Relaxed structures from a DFT study of Ni on Sr's site in SrBi2Ta2O9 (Cmc21)

They can include metastable forms and reference structures, such as a clean host or a free molecule. Learned potentials proposed many of the starting structures, and made any amorphous part.

A periodic cell (Bi16NiO72Sr7Ta16), relaxed in r2SCAN with forces of up to 0.13 eV/Å left:
112
Lattice="0 0 -11.1166 0 11.1055 -5.5583 12.5713 -2.7764 0" pbc="T T T"
O 10.674 8.503 -15.643
O 1.687 8.445 -15.401
O 6.306 8.434 -15.131
O 8.61 4.536 -14.14
O 0.002 6.748 -14.096
O 3.955 7.329 -14.146
Ta 10.457 4.178 -14.01
Ta 2.112 6.955 -14.009
Sr 0.003 9.578 -13.805
Bi 4.99 3.984 -13.513
Bi 7.524 6.785 -13.543
Bi 5.049 9.574 -13.543
O 10.471 2.674 -12.803
O 2.112 5.449 -12.804
O 10.5 8.197 -12.825
O 1.706 2.725 -12.618
O 10.824 5.464 -12.589
O 1.748 8.239 -12.586
O 6.288 8.235 -12.355
O 6.315 2.699 -12.35
O 6.261 5.474 -12.339
O 8.632 1.025 -11.404
O 3.946 3.791 -11.389
O 0.005 4.452 -11.271
O 8.595 6.598 -11.326
O 3.978 9.379 -11.336
O 0.001 9.939 -11.284
Ta 10.503 1.333 -11.238
Ta 2.073 4.111 -11.236
Sr 0 6.956 -11.187
Ta 10.44 6.962 -11.218
Ta 2.131 9.739 -11.22
Bi 7.528 -1.217 -10.809
Bi 5.068 1.56 -10.801
Bi 7.534 4.349 -10.774
Bi 5.04 7.127 -10.775
Ni 12.556 -2.455 -10.245
O 1.856 0.172 -10.083
O 10.439 2.928 -10.038
O 2.144 5.708 -10.04
O 10.438 8.479 -10.039
O 10.84 5.655 -9.819
O 1.735 8.434 -9.818
O 10.724 0.171 -9.738
O 1.848 2.949 -9.736
O 6.299 0.1 -9.591
O 6.303 2.872 -9.571
O 6.259 5.648 -9.565
O 6.314 8.425 -9.561
O 12.565 -1.539 -8.621
O 3.98 1.627 -8.568
Ta 10.433 -1.346 -8.452
O 8.59 -1.12 -8.544
Ta 2.135 1.428 -8.458
Ta 10.457 4.151 -8.491
O 8.614 4.559 -8.538
O 0.004 6.717 -8.547
Ta 2.118 6.927 -8.492
O 3.959 7.337 -8.54
Sr 0.001 9.726 -8.451
Sr -0.001 4.149 -8.446
Bi 7.533 1.233 -7.977
Bi 5.043 4.009 -7.975
Bi 7.526 6.779 -7.999
Bi 5.055 9.567 -8.032
O 2.067 -0.131 -7.267
O 10.454 2.652 -7.25
O 2.124 5.427 -7.252
O 10.337 8.167 -7.305
O 10.869 -0.112 -7.038
O 1.705 2.661 -7.043
O 10.867 5.471 -7.037
O 1.715 8.251 -7.032
O 6.29 -0.087 -6.794
O 6.302 2.688 -6.795
O 6.255 5.472 -6.795
O 6.301 8.272 -6.785
O 12.559 7.269 -5.918
O 8.632 1.008 -5.778
O 3.942 3.777 -5.799
O 0.005 4.413 -5.799
Ta 10.485 1.382 -5.668
Ta 2.093 4.158 -5.669
O 8.598 6.623 -5.739
Ta 10.441 6.907 -5.743
O 3.97 9.433 -5.695
Ta 2.132 9.686 -5.739
Sr 0.002 1.376 -5.62
Sr 0.001 6.932 -5.646
Bi 7.579 -1.184 -5.181
Bi 5.003 1.574 -5.167
Bi 7.518 4.333 -5.187
Bi 5.03 7.126 -5.191
O 2.138 0.148 -4.479
O 10.473 2.903 -4.463
O 2.108 5.678 -4.464
O 10.892 0.098 -4.274
O 1.692 2.872 -4.275
O 10.874 5.671 -4.282
O 6.266 0.086 -3.996
O 6.289 2.883 -4.017
O 6.26 5.67 -4.018
O 0.002 1.127 -3.058
O 8.656 -0.953 -3.025
O 3.925 1.804 -3.018
Ta 10.516 -1.37 -2.848
Ta 2.06 1.406 -2.846
Sr 0.004 4.178 -2.83
Bi 7.595 1.223 -2.419
O 2.223 -0.163 -1.743
O 10.876 -0.054 -1.499
O 6.284 -0.072 -1.243

A periodic cell (Bi16NiO72Sr7Ta16, atomic moments summing to 1.9 μB), relaxed in r2SCAN with forces of up to 0.16 eV/Å left:
112
Lattice="0 0 -11.1166 0 11.1055 -5.5583 12.5713 -2.7764 0" pbc="T T T"
O 10.393 8.416 -15.54
O 1.664 8.393 -15.438
O 6.299 8.432 -15.124
O 8.635 4.555 -14.114
O 0.001 6.699 -14.088
O 3.946 7.343 -14.15
Ta 10.481 4.185 -14.006
Ta 2.102 6.96 -14.025
Sr 0.016 9.693 -13.976
Bi 4.989 3.972 -13.509
Bi 7.531 6.757 -13.539
Bi 5.033 9.556 -13.537
O 2.129 5.493 -12.751
O 10.473 8.254 -12.756
O 10.467 2.702 -12.72
O 1.708 2.754 -12.646
O 10.881 5.503 -12.634
O 1.714 8.287 -12.639
O 6.303 2.687 -12.328
O 6.26 5.462 -12.33
O 6.286 8.225 -12.346
O 3.944 3.786 -11.357
O 8.626 6.555 -11.351
O 8.675 0.974 -11.336
Ta 10.529 1.342 -11.26
O 0.02 4.469 -11.298
O 12.565 7.169 -11.287
O 3.959 9.354 -11.348
Ta 2.077 4.139 -11.232
Ta 10.474 6.927 -11.218
Sr 0.036 6.957 -11.22
Ta 2.114 9.736 -11.234
Bi 7.526 -1.206 -10.786
Bi 5.035 1.576 -10.76
Bi 7.531 4.353 -10.762
Bi 5.033 7.131 -10.771
Ni 12.069 -1.763 -10.609
O 2.131 5.643 -9.956
O 10.443 8.395 -9.972
O 10.99 -0.099 -9.946
O 2.325 0.053 -9.927
O 10.465 2.755 -9.89
O 10.864 5.574 -9.863
O 1.75 2.843 -9.827
O 1.711 8.393 -9.849
O 6.274 0.105 -9.564
O 6.297 2.887 -9.554
O 6.274 5.666 -9.569
O 6.297 8.426 -9.556
O 0.009 1.069 -8.684
O 8.608 -0.968 -8.53
Ta 2.143 1.409 -8.493
O 3.983 1.794 -8.488
O 12.568 3.924 -8.545
Sr 0.023 4.174 -8.472
Ta 10.488 4.153 -8.463
O 8.649 4.565 -8.537
O 3.939 7.364 -8.501
Ta 10.416 -1.361 -8.408
Ta 2.092 6.974 -8.449
Sr 0.015 9.751 -8.445
Bi 7.519 1.241 -7.961
Bi 5.014 3.991 -7.962
Bi 7.522 6.775 -8.001
Bi 5.005 9.538 -7.976
O 2.061 -0.058 -7.184
O 2.094 5.485 -7.186
O 10.417 8.213 -7.222
O 10.913 -0.037 -7.111
O 1.66 2.714 -7.086
O 10.472 2.728 -7.143
O 10.945 5.523 -7.06
O 1.618 8.305 -7.056
O 6.274 -0.091 -6.778
O 6.293 2.7 -6.76
O 6.272 5.469 -6.784
O 6.307 8.257 -6.782
O 8.642 0.987 -5.796
O 3.942 3.772 -5.801
O 8.613 6.558 -5.763
O 3.947 9.309 -5.806
Ta 10.487 1.381 -5.656
O 12.568 1.623 -5.746
Ta 2.091 4.137 -5.686
Sr 0.021 6.893 -5.656
Ta 10.438 6.897 -5.713
Ta 2.117 9.754 -5.676
Sr 0.031 1.366 -5.643
O 0.01 10.267 -5.644
Bi 7.552 -1.194 -5.176
Bi 5 1.565 -5.161
Bi 7.507 4.323 -5.196
Bi 5.022 7.122 -5.198
O 2.138 0.091 -4.421
O 10.455 2.828 -4.374
O 2.107 5.623 -4.415
O 10.886 0.03 -4.317
O 1.707 2.827 -4.302
O 10.902 5.599 -4.316
O 6.283 0.107 -3.991
O 6.29 2.87 -3.987
O 6.261 5.648 -4
O 0.013 1.131 -3.055
O 8.654 -0.979 -3.005
O 3.934 1.792 -3.005
Ta 10.51 -1.376 -2.876
Sr 0.025 4.168 -2.875
Ta 2.066 1.409 -2.849
Bi 7.553 1.21 -2.414
O 2.19 -0.128 -1.684
O 10.913 -0.046 -1.542
O 6.269 -0.077 -1.211

A periodic cell (Bi16NiO72Sr7Ta16, charge +2), relaxed in r2SCAN with forces of up to 0.51 eV/Å left:
112
Lattice="0 0 -11.1166 0 11.1055 -5.5583 12.5713 -2.7764 0" pbc="T T T"
O 1.701 8.341 -15.399
O 10.406 8.332 -15.446
O 6.306 8.407 -15.096
Ta 10.464 4.211 -14.052
O 8.618 4.536 -14.097
O 3.965 7.301 -14.08
O 0.004 6.704 -13.992
Ta 2.116 6.986 -14.049
Sr 0.005 9.697 -14.004
Bi 5.085 4.015 -13.611
Bi 7.55 6.767 -13.528
Bi 5.043 9.536 -13.532
O 10.428 2.633 -12.744
O 2.134 5.407 -12.745
O 10.407 8.287 -12.714
O 10.843 5.495 -12.608
O 1.737 8.273 -12.607
O 1.448 2.673 -12.485
O 6.305 2.709 -12.349
O 6.273 5.484 -12.328
O 6.343 8.272 -12.316
O 8.559 0.98 -11.264
Ta 10.319 1.451 -11.254
O 12.565 1.582 -11.318
O 4.004 3.759 -11.27
Ta 2.246 4.225 -11.255
O 8.612 6.569 -11.318
O 3.97 9.352 -11.312
O 0.002 9.956 -11.309
Ni 12.566 -0.242 -11.248
Ta 10.45 6.921 -11.224
Sr 0.005 7.009 -11.207
Ta 2.13 9.701 -11.224
Bi 7.517 -1.237 -10.762
Bi 5.055 1.542 -10.781
Bi 7.517 4.346 -10.765
Bi 5.067 7.139 -10.741
O 11.143 -0.019 -10.009
O 1.421 2.757 -10.011
O 2.164 0.002 -9.886
O 10.47 2.777 -9.922
O 2.098 5.551 -9.924
O 10.425 8.406 -9.935
O 10.857 5.591 -9.849
O 1.722 8.369 -9.849
O 6.301 2.863 -9.557
O 6.254 0.077 -9.538
O 6.275 5.647 -9.546
O 6.32 8.438 -9.533
O 8.746 -0.853 -8.702
O 3.816 1.935 -8.705
O 0.005 6.709 -8.567
O 3.95 7.299 -8.552
Ta 10.541 -1.415 -8.467
Ta 2.027 1.363 -8.468
O 8.627 4.53 -8.538
O 12.569 -1.676 -8.421
Sr 12.57 1.456 -8.365
Ta 10.471 4.202 -8.407
Ta 2.103 6.976 -8.408
Sr 0.004 9.71 -8.414
Bi 7.538 1.233 -7.996
Bi 5.024 4.008 -8.004
Bi 7.56 6.761 -7.955
Bi 5.008 9.528 -7.942
O 2.167 -0.04 -7.155
O 10.482 2.711 -7.16
O 2.101 5.484 -7.16
O 10.42 8.196 -7.207
O 10.875 -0.02 -7.103
O 1.688 2.755 -7.103
O 10.898 5.483 -7.055
O 1.686 8.258 -7.055
O 6.288 -0.096 -6.778
O 6.243 2.656 -6.798
O 6.284 5.454 -6.769
O 6.295 8.221 -6.762
O 8.615 1.019 -5.766
O 3.947 3.764 -5.758
O 8.665 6.494 -5.775
O 3.917 9.287 -5.782
Sr 12.57 -1.391 -5.667
Ta 10.46 1.357 -5.672
Ta 2.102 4.132 -5.67
O 0.002 4.391 -5.723
Ta 10.514 6.979 -5.675
Ta 2.071 9.755 -5.674
O 0.002 9.903 -5.724
Sr 0.004 6.921 -5.645
Bi 7.519 -1.203 -5.209
Bi 5.017 1.59 -5.239
Bi 7.57 4.378 -5.227
Bi 5.029 7.115 -5.201
O 2.142 0.08 -4.375
O 10.49 2.826 -4.369
O 2.093 5.603 -4.37
O 10.871 0.043 -4.268
O 1.69 2.82 -4.264
O 10.884 5.565 -4.283
O 6.255 0.105 -4.004
O 6.287 2.854 -4.008
O 6.289 5.628 -3.994
O 12.567 -1.664 -3.031
Sr 12.567 1.449 -2.978
Ta 10.524 -1.423 -2.889
O 8.718 -0.899 -2.859
Ta 2.044 1.357 -2.886
O 3.845 1.887 -2.856
Bi 7.482 1.219 -2.492
O 2.148 -0.132 -1.648
O 11.111 -0.104 -1.368
O 6.257 -0.087 -1.227

A periodic cell (Bi16NiO72Sr7Ta16, charge -2), relaxed in r2SCAN with forces of up to 0.20 eV/Å left:
112
Lattice="0 0 -11.1166 0 11.1055 -5.5583 12.5713 -2.7764 0" pbc="T T T"
O 9.674 8.42 -15.547
O 1.688 8.459 -15.4
O 6.322 8.428 -15.107
O 3.962 7.322 -14.167
O 8.617 4.541 -14.145
O 0.01 6.76 -14.089
Ta 10.458 4.166 -14.04
Ta 2.124 6.946 -14.028
Sr 0.013 9.544 -13.797
Bi 7.536 6.772 -13.564
Bi 4.991 3.982 -13.52
Bi 5.05 9.575 -13.518
O 10.47 2.687 -12.804
O 2.126 5.44 -12.827
O 10.513 8.195 -12.839
O 1.677 2.724 -12.627
O 10.824 5.454 -12.59
O 1.769 8.229 -12.588
O 6.271 5.461 -12.352
O 6.296 8.23 -12.354
O 6.295 2.692 -12.334
O 8.638 1.051 -11.363
O 3.925 3.779 -11.401
O 0.016 4.478 -11.31
O 8.6 6.598 -11.329
O 3.973 9.402 -11.345
O 0.008 9.937 -11.294
Ta 10.507 1.369 -11.238
Ta 2.058 4.126 -11.239
Sr 0 6.963 -11.184
Ta 10.441 6.956 -11.237
Ta 2.128 9.744 -11.222
Bi 5.068 1.551 -10.783
Bi 7.539 4.348 -10.752
Bi 7.611 -1.22 -10.669
Bi 5.057 7.117 -10.742
Ni 0.061 0.284 -10.199
O 2.268 0.176 -10.063
O 2.14 5.704 -10.05
O 10.476 2.891 -10.011
O 10.438 8.456 -10.03
O 10.806 0.08 -9.846
O 1.796 2.93 -9.763
O 10.857 5.644 -9.839
O 1.73 8.438 -9.822
O 6.292 2.892 -9.576
O 6.277 5.652 -9.575
O 6.312 8.446 -9.571
O 6.272 0.113 -9.528
Ta 10.489 -1.452 -8.611
O 12.551 -1.549 -8.58
O 8.624 4.56 -8.562
O 0.013 6.694 -8.558
O 8.62 -0.872 -8.495
Ta 2.137 1.413 -8.497
Sr 12.546 1.361 -8.461
O 3.972 1.784 -8.456
Ta 2.111 6.945 -8.473
O 3.959 7.33 -8.547
Ta 10.485 4.207 -8.438
Sr 12.559 6.958 -8.434
Bi 7.593 1.189 -7.956
Bi 5.023 3.969 -7.967
Bi 5.062 9.55 -7.969
Bi 7.624 6.741 -7.93
O 2.056 -0.124 -7.275
O 2.137 5.422 -7.266
O 10.371 8.214 -7.256
O 10.447 2.674 -7.24
O 10.851 -0.092 -7.086
O 10.897 5.487 -7.06
O 1.692 2.681 -7.042
O 1.693 8.236 -7.046
O 6.286 -0.085 -6.769
O 6.297 2.699 -6.759
O 6.277 5.46 -6.792
O 6.346 8.247 -6.774
O 8.669 6.428 -5.894
O 12.54 7.242 -5.881
O 8.625 1.023 -5.769
O 3.935 3.788 -5.776
O 0.003 4.43 -5.814
O 3.948 9.319 -5.806
Sr 12.552 -1.408 -5.68
Ta 10.493 1.334 -5.729
Ta 2.081 4.143 -5.697
Ta 2.111 9.734 -5.711
Sr 12.554 4.177 -5.645
Ta 10.494 7.068 -5.615
Bi 7.582 -1.2 -5.165
Bi 5.023 1.575 -5.169
Bi 7.553 4.332 -5.228
Bi 5.057 7.125 -5.226
O 2.133 0.153 -4.488
O 10.496 2.894 -4.465
O 2.085 5.685 -4.478
O 10.904 0.082 -4.305
O 1.669 2.873 -4.281
O 10.885 5.702 -4.259
O 6.285 0.1 -3.993
O 6.291 2.878 -3.987
O 6.299 5.669 -4.039
O 12.566 -1.653 -3.078
O 8.658 -0.958 -3.037
O 3.904 1.81 -3.003
Ta 10.525 -1.354 -2.854
Ta 2.041 1.417 -2.855
Sr 12.565 1.421 -2.863
Bi 7.57 1.216 -2.403
O 2.168 -0.167 -1.749
O 10.872 -0.014 -1.548
O 6.26 -0.047 -1.218

A periodic cell (Bi16NiO72Sr7Ta16, charge -1, atomic moments summing to 1 μB), relaxed in r2SCAN with forces of up to 0.11 eV/Å left:
112
Lattice="0 0 -11.1166 0 11.1055 -5.5583 12.5713 -2.7764 0" pbc="T T T"
O 10.451 8.49 -15.615
O 1.684 8.447 -15.399
O 6.301 8.441 -15.125
O 3.955 7.334 -14.152
O 8.617 4.55 -14.142
O 0.003 6.745 -14.088
Ta 10.463 4.18 -14.019
Ta 2.11 6.957 -14.018
Sr 0.004 9.612 -13.824
Bi 4.993 3.982 -13.514
Bi 7.527 6.777 -13.544
Bi 5.044 9.569 -13.528
O 10.456 2.675 -12.81
O 2.124 5.451 -12.809
O 10.473 8.203 -12.816
O 1.699 2.73 -12.631
O 10.832 5.47 -12.596
O 1.744 8.246 -12.595
O 6.293 8.233 -12.353
O 6.295 2.682 -12.342
O 6.268 5.463 -12.346
O 8.64 1.009 -11.38
O 3.935 3.775 -11.372
O 0.003 4.465 -11.307
O 8.597 6.583 -11.322
O 3.978 9.368 -11.329
O 0.002 9.949 -11.295
Ta 10.515 1.344 -11.238
Ta 2.063 4.12 -11.236
Sr 0.002 6.96 -11.19
Ta 10.441 6.963 -11.227
Ta 2.131 9.742 -11.226
Bi 7.547 -1.203 -10.767
Bi 5.035 1.574 -10.769
Bi 7.544 4.35 -10.759
Bi 5.033 7.124 -10.755
Ni 12.548 -2.42 -10.312
O 2.083 0.157 -10.054
O 10.449 2.916 -10.045
O 2.131 5.694 -10.044
O 10.432 8.471 -10.037
O 10.781 0.153 -9.761
O 1.789 2.93 -9.759
O 10.85 5.648 -9.831
O 1.728 8.425 -9.829
O 6.287 0.109 -9.568
O 6.298 2.878 -9.566
O 6.266 5.648 -9.567
O 6.313 8.429 -9.562
O 8.609 4.546 -8.569
O 0.003 6.703 -8.55
O 3.967 7.324 -8.56
O 12.568 -1.568 -8.521
Ta 10.452 -1.355 -8.477
O 8.6 -1.036 -8.527
Ta 2.117 1.422 -8.478
O 3.97 1.728 -8.537
Ta 10.461 4.163 -8.482
Ta 2.116 6.939 -8.481
Sr 0.001 9.723 -8.459
Sr 0 4.154 -8.433
Bi 7.541 1.224 -7.958
Bi 5.028 3.995 -7.973
Bi 7.551 6.769 -7.977
Bi 5.041 9.552 -7.989
O 2.099 -0.125 -7.257
O 10.437 2.646 -7.26
O 2.136 5.422 -7.259
O 10.371 8.169 -7.305
O 10.845 5.449 -7.055
O 1.731 8.228 -7.051
O 10.85 -0.09 -7.036
O 1.719 2.683 -7.038
O 6.284 -0.09 -6.78
O 6.295 2.689 -6.783
O 6.268 5.463 -6.793
O 6.314 8.253 -6.783
O 12.568 7.166 -5.946
O 8.62 1.025 -5.758
O 3.951 3.793 -5.769
O 0.001 4.427 -5.799
O 8.625 6.563 -5.791
O 3.951 9.354 -5.773
Sr 0 1.383 -5.652
Ta 10.478 1.38 -5.68
Ta 2.096 4.155 -5.681
Ta 10.472 6.944 -5.722
Sr 0.001 6.954 -5.651
Ta 2.104 9.72 -5.72
Bi 7.571 -1.181 -5.164
Bi 5.005 1.578 -5.16
Bi 7.534 4.342 -5.194
Bi 5.027 7.136 -5.2
O 2.141 0.142 -4.476
O 10.479 2.912 -4.468
O 2.099 5.685 -4.468
O 10.891 0.096 -4.281
O 1.685 2.871 -4.281
O 10.887 5.674 -4.28
O 6.268 0.099 -3.986
O 6.287 2.889 -4.001
O 6.272 5.672 -4.018
O 0.002 1.125 -3.074
O 8.657 -0.965 -3.02
O 3.918 1.803 -3.019
Ta 10.522 -1.365 -2.856
Ta 2.05 1.411 -2.854
Sr 0.002 4.185 -2.847
Bi 7.581 1.216 -2.407
O 2.2 -0.16 -1.744
O 10.878 -0.048 -1.514
O 6.284 -0.085 -1.223

A periodic cell (Bi16NiO72Sr7Ta16, charge +1, atomic moments summing to 1 μB), relaxed in r2SCAN with forces of up to 0.19 eV/Å left:
112
Lattice="0 0 -11.1166 0 11.1055 -5.5583 12.5713 -2.7764 0" pbc="T T T"
O 1.699 8.339 -15.403
O 10.401 8.328 -15.445
O 6.306 8.417 -15.095
O 8.616 4.548 -14.103
O 3.965 7.319 -14.085
Ta 10.465 4.207 -14.045
O 0.003 6.703 -14.002
Ta 2.115 6.983 -14.042
Sr 0.004 9.701 -14.004
Bi 5.062 3.996 -13.586
Bi 7.547 6.766 -13.523
Bi 5.042 9.541 -13.531
O 10.401 2.638 -12.76
O 2.164 5.413 -12.761
O 10.404 8.283 -12.718
O 10.845 5.497 -12.613
O 1.732 8.276 -12.612
O 1.439 2.65 -12.503
O 6.302 2.702 -12.336
O 6.268 5.478 -12.324
O 6.336 8.27 -12.315
O 8.622 0.945 -11.293
Ta 10.396 1.451 -11.255
O 12.568 1.692 -11.318
O 3.942 3.718 -11.302
Ta 2.171 4.225 -11.257
O 8.61 6.562 -11.321
O 3.969 9.348 -11.317
O -0.001 9.957 -11.304
Ni 12.567 -0.295 -11.245
Ta 10.451 6.935 -11.228
Sr 0.003 6.991 -11.211
Ta 2.127 9.713 -11.228
Bi 7.543 -1.22 -10.754
Bi 5.032 1.555 -10.773
Bi 7.519 4.351 -10.76
Bi 5.057 7.144 -10.735
O 11.141 -0.042 -9.993
O 1.424 2.734 -9.994
O 2.164 -0.003 -9.885
O 10.425 2.781 -9.913
O 2.148 5.556 -9.914
O 10.853 5.59 -9.853
O 1.724 8.368 -9.854
O 10.414 8.405 -9.937
O 6.29 2.871 -9.558
O 6.267 0.089 -9.541
O 6.272 5.65 -9.543
O 6.317 8.443 -9.535
O 8.734 -0.863 -8.675
O 3.83 1.918 -8.68
O 0.007 6.705 -8.568
Ta 10.543 -1.403 -8.478
Ta 2.025 1.375 -8.479
O 8.62 4.541 -8.527
O 3.956 7.319 -8.543
O 12.568 -1.689 -8.389
Sr 12.57 1.453 -8.394
Ta 10.467 4.201 -8.418
Ta 2.105 6.975 -8.418
Sr 0.003 9.709 -8.422
Bi 7.546 1.23 -7.992
Bi 5.015 4.002 -7.996
Bi 7.561 6.758 -7.949
Bi 5.011 9.532 -7.935
O 2.166 -0.043 -7.159
O 10.481 2.715 -7.159
O 2.106 5.488 -7.159
O 10.419 8.191 -7.212
O 10.875 -0.017 -7.1
O 1.69 2.758 -7.101
O 10.896 5.483 -7.062
O 1.686 8.258 -7.06
O 6.292 -0.093 -6.775
O 6.245 2.655 -6.795
O 6.282 5.453 -6.767
O 6.297 8.224 -6.76
O 8.618 1.02 -5.769
O 3.947 3.764 -5.758
O 8.667 6.492 -5.777
O 3.914 9.29 -5.783
Sr 12.57 -1.39 -5.67
Ta 10.464 1.361 -5.674
Ta 2.1 4.136 -5.671
O 0.004 4.397 -5.725
Sr 0.003 6.926 -5.651
Ta 10.522 6.976 -5.677
Ta 2.061 9.752 -5.676
O 0 9.893 -5.723
Bi 7.527 -1.199 -5.203
Bi 5.021 1.591 -5.222
Bi 7.565 4.379 -5.214
Bi 5.03 7.125 -5.198
O 2.151 0.077 -4.378
O 10.484 2.833 -4.378
O 2.1 5.61 -4.378
O 10.87 0.048 -4.269
O 1.693 2.825 -4.265
O 10.883 5.564 -4.286
O 6.268 0.11 -4
O 6.286 2.861 -3.998
O 6.284 5.638 -3.991
O 12.567 -1.682 -3.068
Ta 10.529 -1.412 -2.878
O 8.715 -0.907 -2.875
Ta 2.038 1.366 -2.877
Sr 12.567 1.449 -2.949
O 3.852 1.871 -2.873
Bi 7.506 1.21 -2.469
O 2.144 -0.137 -1.654
O 11.122 -0.127 -1.386
O 6.27 -0.088 -1.219

A periodic cell (Bi16NiO72Sr7Ta16, atomic moments summing to 1.9 μB), relaxed in r2SCAN:
112
Lattice="0 0 -11.1166 0 11.1055 -5.5583 12.5713 -2.7764 0" pbc="T T T"
O 10.246 8.381 -15.488
O 1.669 8.38 -15.433
O 6.31 8.425 -15.108
O 8.628 4.561 -14.152
O 0.002 6.699 -14.088
O 3.935 7.332 -14.125
Ta 10.476 4.182 -14.024
Sr 12.559 6.92 -13.98
Ta 2.093 6.959 -14.007
Bi 5.017 3.976 -13.53
Bi 7.542 6.765 -13.537
Bi 5.04 9.544 -13.524
O 10.445 2.715 -12.752
O 1.652 2.728 -12.656
O 2.107 5.478 -12.72
O 10.506 8.27 -12.745
O 10.86 5.511 -12.641
O 1.693 8.282 -12.636
O 6.305 2.689 -12.331
O 6.277 5.447 -12.339
O 6.29 8.218 -12.34
O 8.63 1.006 -11.365
O 12.553 1.694 -11.299
O 3.897 3.743 -11.339
Ta 2.044 4.118 -11.259
O 8.616 6.576 -11.35
O 3.943 9.327 -11.345
O 0.007 9.948 -11.291
Ta 10.499 1.358 -11.233
Sr 12.54 4.182 -11.221
Ta 10.46 6.959 -11.233
Ta 2.096 9.703 -11.215
Bi 7.54 -1.203 -10.754
Bi 5.054 1.573 -10.779
Bi 7.543 4.348 -10.764
Bi 5.039 7.125 -10.756
Ni 0.488 1.019 -10.611
O 2.174 0.09 -9.984
O 10.445 2.863 -9.956
O 10.436 8.42 -9.979
O 1.579 2.685 -9.943
O 2.109 5.534 -9.892
O 10.865 5.615 -9.851
O 1.706 8.351 -9.861
O 10.831 0.061 -9.833
O 6.269 0.099 -9.56
O 6.294 2.894 -9.567
O 6.288 5.663 -9.563
O 6.295 8.438 -9.563
O 12.558 -1.71 -8.679
Ta 10.431 -1.37 -8.496
O 8.593 -0.982 -8.498
Sr 12.549 1.396 -8.471
O 3.958 1.8 -8.532
Ta 10.481 4.197 -8.45
O 8.637 4.59 -8.502
O 0.006 6.698 -8.546
Ta 2.083 6.931 -8.46
O 3.924 7.346 -8.537
Ta 2.148 1.413 -8.415
Sr 12.557 6.975 -8.44
Bi 7.54 1.217 -7.962
Bi 5.046 4.018 -7.968
Bi 7.578 6.764 -7.968
Bi 5.061 9.55 -7.998
O 2.101 -0.074 -7.197
O 10.48 2.709 -7.187
O 10.376 8.201 -7.245
O 10.91 -0.065 -7.088
O 1.656 2.736 -7.114
O 2.1 5.505 -7.144
O 10.956 5.527 -7.057
O 1.627 8.302 -7.059
O 6.269 -0.092 -6.774
O 6.287 2.686 -6.772
O 6.278 5.479 -6.778
O 6.314 8.252 -6.77
O 8.629 1.003 -5.803
O 3.926 3.761 -5.801
O 8.63 6.523 -5.803
O 3.955 9.339 -5.757
Ta 10.482 1.36 -5.688
Sr 12.554 4.118 -5.656
Ta 2.085 4.156 -5.657
O 0.006 4.399 -5.749
Ta 10.458 6.978 -5.677
O 12.555 7.496 -5.65
Ta 2.129 9.681 -5.711
Sr 12.541 -1.409 -5.645
Bi 7.569 -1.197 -5.178
Bi 5.017 1.575 -5.169
Bi 7.549 4.335 -5.194
Bi 5.056 7.114 -5.199
O 2.126 0.067 -4.412
O 10.465 2.848 -4.417
O 2.116 5.603 -4.377
O 10.867 0.051 -4.304
O 1.685 2.803 -4.317
O 10.911 5.615 -4.322
O 6.279 0.097 -3.989
O 6.286 2.886 -3.994
O 6.274 5.654 -4.01
O 12.557 -1.646 -3.054
O 8.639 -0.97 -3.007
O 3.916 1.796 -2.995
Ta 2.06 1.4 -2.872
Sr 12.549 1.391 -2.876
Ta 10.503 -1.366 -2.849
Bi 7.588 1.201 -2.403
O 2.155 -0.116 -1.664
O 10.872 -0.026 -1.528
O 6.285 -0.083 -1.218
